DFT results

crystal, symmetry, case, experimental value, theory, remark, calculated minimum vertical band gap [eV]
Ta2VN3, P-62m, "(10-11) surface, 4.8 Å film", -, LDA, doubtful: the gap is so narrow that the bands may be crossed or inverted, 0.169
Ge3Si, R3m, "(11-20) surface, H-capped slab of thickness 4.0 Å", -, HSE06@PBE, -, 2.803
GaAlAs2 (gallium aluminum arsenide), C2, "(1 0 0) surface, 20.3-Å-thick slab", -, LDA, -, 0.958
Pb2TeS, P4/mmm, -, -, TPSS, -, 0.191
ZrO2, P42/nmc, -, "ZrO2 (tetragonal, P42/nmc): smallest direct gap 5.87 eV (film, nanostructure, 5 nm layers in Al2O3 nanolaminate, Al2O3 absorption subtracted, optical transmission and reflection)", optB88-vdW, -, 4.119
InGaSe2, Cm, "sheet, 2 layers", -, PBE+D3(BJ), -, 1.272
tetradymite-type Sb2SeTe2, R-3m, "sheet, 1 layer", "bulk Sb2SeTe2 (R-3m): band gap 0.34 eV (296 K, optical transmission)", HSE06, -, 1.254
WMoO6 (tungsten molybdenum oxide), Amm2, "two-dimensional structure, number of layers: 2", -, HSE06, doubtful: the gap is so narrow that the bands may be crossed or inverted, 0.915
BiSbSe2Te, R3m, "two-dimensional structure, 1-layer slab", "bulk BiSbSe2Te (alloy, R-3m): band gap 0.26 eV (5 K, onset of infrared transmittance)", r2SCAN+D3(BJ), -, 1.384
wurtzite AlP, P63mc, "(10-10) surface, 16.8 Å film", "bulk AlP (F-43m): smallest direct gap 3.6 eV (298 K, at zone centre)", HSE06, -, 2.690
antifluorite Li2O, -, "(1 1 1) surface, 21.4-Å-thick slab", -, HSE06@PBE, -, 4.321
norsethite BaMgC2O6, R-3m, "(11-20) surface, 5.1-Å-thick slab", -, r2SCAN, -, 4.623
MoSeTe, C2/m, -, -, LDA, -, 0.931
W2Mo2S5Se3, Cm, "two-dimensional structure, 1-layer slab", -, HSE06@PBE, -, 2.300
Ca2SeTe, R3m, "(11-20) surface, 7.1 Å film", -, PBEsol, -, 2.280
Mg2CdZnO4 (magnesium cadmium zinc oxide), Cm, "(0 1 0) surface, 6.7-Å-thick slab", -, HSE06, -, 3.220